Cs6B2AsP3 in No. 1
functional: DFT-PBEsol
bulk modulus B0: 16 GPa

InAl3N2As2 in No. 156, shear strain of +2.4% between the [1-100] and [11-20] directions
functional: SOGGA
N(E) within ~0.2 eV of EF: 0.098 states/eV per atom
E_strain: 1.150 meV/atom
σ_shear: 0.810 GPa

HfZr3Al4 in Cm
functional: HSEsol
N(E) within ~0.2 eV of EF: 0.441 states/eV per atom

MoPtS2Te2 in P3m1
functional: r2SCAN+rVV10
net magnetic moment μ: 0.4 μB per atom

Fe3Sn2Pb in P-6m2
functional: r2SCAN+rVV10
V/N: 19 Å³ per atom

Mo3S4Se2 in No. 156
functional: rev-vdW-DF2
formation energy per atom: -0.7 eV/atom

GaBF4 in No. 121
functional: RPA@r2SCAN
formation energy per atom: -2.6 eV/atom

Hg4Si3GeTe4 in No. 156
functional: rVV10
transverse acoustic velocity vT in polycrystalline form: 1.097 km/s
Debye temperature derived from elastic moduli: 118.4 K

TiTaMoRu in P4mm
functional: MS0
formation energy per atom: -0.4 eV/atom

Ba2Sr2ZnCd in Amm2
functional: HSE12s
V/N: 44 Å³ per atom

TaV3Ga4 in No. 8
functional: r2SCAN+rVV10+SOC
remark: doubtful: it includes the strain energy of another functional's geometry
excess enthalpy over a mechanical mixture of Cmcm TaGa and Cmcm VGa: 47.17 meV/atom

La6Pb3O2 in No. 139
functional: DFT (LDA)
N(E) within ~0.4 eV of EF: 0.594 states/eV per atom

AgCNS in C2/c, at 4 GPa
functional: DFT (r2SCAN)
remark: without LO-TO splitting
highest-frequency Γ mode without LO–TO splitting: 2200 cm-1
measured: AgCNS (C2/c) at ambient pressure: highest zone-centre phonon = 2150 cm⁻¹ (powder, Raman)

BeHg4S3Te2 in R3m
functional: AM05
remark: doubtful: it includes the strain energy of another functional's geometry
formation energy per atom: -0.1 eV/atom

2H-tantalum(IV) selenide in No. 194, under uniaxial strain of -0.8% in the [1-100] direction
functional: TM
N(E) within ~0.2 eV of EF: 0.801 states/eV per atom

MgCd4O5 in No. 87, (100) biaxial strain, ε∥ = +2%, ε⊥ = 0
functional: hybrid DFT (HSE06)
calculated minimum direct band gap: 2.398 eV
average in-plane normal stress (+ tensile, − compressive): 5.833 GPa